Simulation summary

NiAs-type SnCu (space group P63/mmc); r²SCAN; resistivity times mean free path, ρλ (in the basal plane): 8.714 10⁻¹⁶ Ω m²; resistivity times mean free path, ρλ (along c): 10.28 10⁻¹⁶ Ω m²
rutile rhodium dioxide; PET-OMAD-S (machine-learned potential); lowest optical phonon at the zone centre (negative if imaginary): 108.3 cm⁻¹
fcc rhodium; PET-OMAD-S (machine-learned potential); volume: 13.5 Å³/atom [experimental value: volume = 13.75 Å³/atom (diffraction)]
Ca4Se3S (space group Pm-3m, #221); GGA-PBEsol; electron effective mass: 0.38 m_e
rock-salt MgS (space group Fm-3m), -1% biaxial strain in the (001) plane; MS2; hole mass (harmonic mean over directions): 0.532 m_e; energy relative to the unstrained cell: 2.235 meV/atom; mean in-plane stress, positive in tension: -1.879 GPa
Si2P2O (space group Cmc2_1, #36); PET-OMAD-S (machine-learned potential); shear modulus (Hill average): 36.32 GPa; Young's modulus (Hill average): 79.27 GPa; Poisson's ratio (Hill average): 0.091; longitudinal speed of sound in a polycrystal: 5.737 km/s; transverse speed of sound in a polycrystal: 3.847 km/s; elastic Debye temperature: 476.1 K
half-Heusler TiNiGe, P = 6 GPa; DFT-LDA; calculated smallest direct gap: 1.360 eV
rock-salt LaTe (space group Fm-3m); MACE-MPA-0 (machine-learned potential) (remark: without LO-TO splitting); highest zone-center phonon: 133 cm-1
alpha-lithium antimonide; TASK; hole mass (harmonic mean over directions): 0.527 m_e
K2PtC2 (space group P-3m1, #164); HSE06@PBE; calculated band gap: 1.63 eV
HfNbSi2 (space group P4/mmm, #123); GGA-PBEsol; density: 7.768 g/cm³; mean distance to the nearest neighbour: 2.595 Å; lattice constant a: 3.673 Å; lattice constant c: 5.190 Å; mean distance from the Si site to its 6 nearest neighbours: 2.597 Å
perovskite potassium magnesium fluoride; DFT-LDA; electron effective mass: 0.51 m_e
zinc-blende SiGe (space group F-43m), at 1.5 GPa; GGA-PBEsol; lattice constant a: 5.525 Å; density: 3.967 g/cm³; mean distance to the nearest neighbour: 2.392 Å; shortest distance from Si to its first shell of neighbours: 2.392 Å; longest distance from Si to its first shell of neighbours: 2.392 Å; change in volume: -1.744 %
Cd2SSe (space group P-4m2, #115); GGA-PBEsol; lowest optical phonon at the zone centre (negative if imaginary): 48.24 cm⁻¹; mean lattice thermal conductivity at 300 K: 9.133 W/(m K); lattice thermal conductivity across the c axis at 300 K: 9.470 W/(m K); mean lattice thermal conductivity at 300 K with a single isotope of each element: 9.400 W/(m K)
SrCaCd4P4 (space group C2/m); PET-OMAD-S (machine-learned potential); transverse speed of sound in a polycrystal: 2.573 km/s; elastic Debye temperature: 301.5 K
Al3P2N (space group Cmc2_1, #36); GGA-PBEsol; mean distance from P to its 4 nearest neighbours: 2.362 Å